CeScO3 (Pnma): calculated and measured properties

Bulk modulus: calculated: r²SCAN+U 169 GPa | lab: 177 GPa (orthorhombic perovskite, 300 K, synchrotron powder XRD)
Band gap: calculated: r²SCAN+U 1.87 eV; r²SCAN 0.79 eV; HSE 3.61 eV; GGA-PBE 0.14 eV | lab: 2.91 eV